When unstrained KNi2Se2 (I4/mmm) is measured, the volume is 20.49 Å³/atom (300 K, diffraction). KNi2Se2 (space group I4/mmm) (+2% isotropic strain within the (001) plane) was studied in r2SCAN, where its average volume per atom equals 20.2 A^3/atom. Within SevenNet-0 (machine-learned potential), CuNi3 (space group Pm-3m) is found to have an incompressibility of 183 GPa. BaSrHfSnO6 (space group P4/nmm) was studied in PBE (remark: doubtful: it includes the strain energy of another functional's geometry), where its heat of formation equals -2.77 eV/atom. Na5NiSO2 (space group P4/mmm) (-1% biaxial strain in the (100) plane) was studied in PBE, where its net magnetic moment μ equals 0.11 μB/atom. In the lab, Ba2ScTaO6 (Fm-3m) shows a = 8.231 Å (X-ray powder diffraction). Within PBEsol, double perovskite Ba2ScTaO6 (space group Fm-3m) is found to have a crystal density of 7.214 g cm⁻³, a mean NN distance of 2.183 angstrom, a lattice parameter along the a axis of 8.190 angstrom and an average distance from the Sc site to its 6 nearest neighbors of 2.104 angstrom. Within r2SCAN+D3(BJ), WAsI (space group Pm) (-4.5% isotropic strain within the (001) plane) is found to have a theoretical E_g of 0.00 eV. Within r2SCAN, Pb8Cd2S5Te5 (space group Cm) (under uniaxial strain of +2% in the [100] direction) (remark: doubtful) is found to have an orientationally averaged effective hole mass (harmonic average) of 0.558 mₑ. Within r2SCAN+rVV10, NiPS3 (space group C2/m) (+0.5% isotropic strain within the (001) plane) is found to have a longest P–X distance (X = first-shell neighbor) of 2.159 angstrom and a relative change in the (001) interplanar spacing of -0.189 %. Zr4Al3C6 (space group P63/mmc) (+1.2% shear strain between [0001] and [11-20]) was studied in PBEsol, where its theoretical E_g equals 0.00 eV. Within PBEsol, LaO (space group Fm-3m) is found to have a density of states within about 0.2 eV of the Fermi energy of 0.488 states/eV per atom, a Fermi velocity averaged over the Fermi surface of 7.187 10⁵ m/s, a polycrystalline shear modulus in the Voigt-Reuss-Hill approximation of 68.17 GPa, a Hill Young's modulus E_H of 176.1 GPa, a second-order elastic constant C11 of 280.5 GPa and a second-order elastic constant C12 of 71.48 GPa. Within PW91, rock-salt TiC is found to have a density of states within about 0.2 eV of the Fermi energy of 0.150 states/eV per atom. PdAu4Cu3Sn4 (space group C2/m) (at 3 GPa) was studied in PBEsol, where its density of states within about 0.4 eV of the Fermi energy equals 0.327 states/eV per atom.